In the lab, unstrained SnO2 (P42/mnm) shows a volume of 11.97 Å³/atom (diffraction). Within PET-MAD-S 1.6 (machine-learned potential), columbite-type SnO2 (+2% biaxial strain in the (010) plane) is found to have an average volume per atom of 12.1 A^3/atom.